First-principles data

Compound, Space group, System, Method, Remark, Result, experiment
TiTaNbAl, #216, in the TiTaMoAl lattice, HSE03, -, density of states within about 0.2 eV of the Fermi level 0.672 states/eV per atom; mean Fermi velocity 4.196 10⁵ m/s, -
fcc Ir, -, "-2.25% [111] uniaxial strain, lateral dimensions fixed", r2SCAN+D3(BJ), -, "density of states within about 0.2 eV of the Fermi level 0.845 states/eV per atom; mean Fermi velocity 8.418 10⁵ m/s; Drude plasma energy (mean over directions) 11.11 eV; Drude plasma energy (in the basal plane) 11.11 eV; Drude plasma energy (along c) 11.10 eV; resistivity times mean free path, ρλ (mean over directions) 3.668 10⁻¹⁶ Ω m²", "Ir (Fm-3m): product of resistivity and mean free path 3.8 10⁻¹⁶ Ω m² (film, 295 K, by Fuchs' model, Fuchs-Sondheimer fit of resistivity against thickness)"
Mo₂PtNi, #25, -, rSCAN, -, density of states within about 0.2 eV of the Fermi level 0.763 states/eV per atom; mean Fermi velocity 3.560 10⁵ m/s, -
Mn₂RhB₂, #65, -, r2SCAN+rVV10, -, density of states within about 0.2 eV of the Fermi level 0.370 states/eV per atom; spin polarisation near the Fermi level 20.79 %; largest spin moment on one atom 3.062 μB, -
α-VIr, -, -, DFT (PBEsol), "doubtful: the average over energy may be far from the value at the Fermi level itself, and can even change the other way", density of states within about 0.2 eV of the Fermi level 0.669 states/eV per atom, -
AlAsTe₂, #160, -, DFT (PBEsol), -, density of states within about 0.2 eV of the Fermi level 0.343 states/eV per atom; mean Fermi velocity 6.909 10⁵ m/s; shear modulus (Hill average) 21.27 GPa; Young's modulus (Hill average) 54.38 GPa; elastic constant C11 68.32 GPa; elastic constant C12 23.13 GPa, -
CGe, #25, -, DFT-LDA, doubtful, density of states within about 0.2 eV of the Fermi level 0.103 states/eV per atom, -
Mg₂Ti₂Au₂AgZn, #115, -, DFT (PBEsol), -, density of states within about 0.2 eV of the Fermi level 0.398 states/eV per atom; shear modulus (Hill average) 44.98 GPa; Young's modulus (Hill average) 119.4 GPa; elastic constant C11 203.5 GPa; elastic constant C12 38.25 GPa; elastic constant C13 104.7 GPa, -